| Formula | Space group | System | Functional | Computed bandgap energy [eV] | measured |
|---|---|---|---|---|---|
| HfSiC2 | P3m1 | - | r²SCAN | 1.5 | - |
| orthorhombic TiNiGe | Pnma | (010) slab, 3.8 Å film | r²SCAN | 0.0 | - |
| tetragonal ordered Ti$_{0.5}$Zr$_{0.5}$N | P4/mmm | (110) slab, 6.6 Å film | r2SCAN+SOC | 0.0 | - |
| In6Ga6TeS2Se9 | P31m | - | HSE06@PBE | 1.2 | - |
| orthorhombic Ge$_{2}$N$_{2}$O | Cmc2$_{1}$ | - | PBE+D3 | 2.6 | - |
| pyrite-type RhSe$_{2}$ | - | (001) slab, 6.1 Å film | GGA-PBE | 0.0 | bulk RhSe2 (phase not stated): optical gap = 0.6 eV (298 K) |
| monoclinic BiSbTe$_{3}$ | P2$_{1}$/m | 2D sheet, 2 layers | LDA | 0.4 | - |
| monoclinic PtSSe | P2$_{1}$/m | - | r2SCAN+D3(BJ) | 0.3 | - |
| orthorhombic LiC | Immm | (010) slab, 21.7 Å film | HSE06@PBE | 4.0 | - |
| monoclinic Sr$_{2}$InSbN$_{4}$ | C2/m | (100) slab, 17.4 Å film | WC | 0.0 | - |
| rhombohedral NaYO$_{2}$ | R-3m | (11-20) slab, 5.1 Å film | LDA | 1.9 | - |
| CrB-type CaSi | - | (001) slab, 7.8 Å film | GGA-PBEsol | 0.0 | - |
| rhombohedral CdInAlO$_{4}$ | R3m | - | PW91 | 0.9 | - |
| orthorhombic Li$_{2}$PdO$_{2}$ | Immm | (010) slab, 5.7 Å film | HSE06@PBE | 3.0 | - |
| monoclinic MgSiO$_{3}$ | C2/m | - | PBE+D3(BJ) | 4.4 | MgSiO3 (enstatite, Pbca): band gap = 8.8 eV (300 K, normal-incidence specular reflectance) |
| rhombohedral AlTaCSi | R3m | - | GGA-PBE | 0.0 | - |
| tetragonal TlIn$_{2}$SbS$_{4}$ | I-42m | - | HSE06@PBE | 1.4 | - |
| rock-salt InN | Fm-3m | - | HSE | 1.0 | InN (P63mc): band gap = 0.7 eV (300 K, direct) |
| tetragonal PtCdSb$_{3}$ | I4mm | 2D sheet, 3 layers | PBE+D3(BJ) | 0.0 | - |
| orthorhombic Sc$_{2}$Pt$_{3}$Si$_{2}$ | Pbam | (010) slab, 13.0 Å film | optB88-vdW | 0.0 | - |
| Sc3CuS3Se2 | P-62m | - | HSEsol | 2.3 | - |
| orthorhombic Ta$_{2}$O$_{5}$ | Cmmm | (010) slab, 6.6 Å film | r²SCAN | 2.3 | bulk Ta2O5 (Amm2): band gap = 4.0 eV (powder, diffuse reflectance) |
| monoclinic Si$_{2}$GeN$_{4}$ | P2$_{1}$/m | - | HSE06@PBE | 5.2 | - |
| monoclinic ordered Cd$_{0.25}$Mg$_{0.75}$O | Pm | - | HSE06@PBE | 3.2 | - |
| 3C-SiC | F-43m | (110) surface, 10.8 Å film, hydrogen-capped | HSE06@PBE | 2.8 | bulk SiC (3C, F-43m): band gap = 2.39 eV (298 K) |
| Nb | - | (111) slab, 8.5 Å film | GGA-PBE | 0.0 | bulk Nb (Im-3m): band gap = 0 eV (a metal, no gap) |
| monoclinic Sn$_{2}$GeCSi$_{8}$ | Cm | - | LDA | 0.0 | - |
| SnGe3O4 | I4mm | - | HSEsol | 1.7 | - |
| antifluorite Li$_{2}$S | - | (110) slab, 6.1 Å film | HSE | 4.1 | - |
| Cu$_{2}$Sb | - | slab model of the (100) surface, about 8 Å thick, with Ag for the outermost Cu | LDA | 0.0 | - |
| monoclinic LaY$_{3}$Ge$_{2}$I$_{4}$ | Pm | - | PBEsol0 | 1.2 | - |
| monoclinic ordered W$_{0.25}$Mo$_{0.75}$S$_{1.5}$Te$_{0.5}$ | Pm | - | GW (G0W0 from PBE) | 0.7 | - |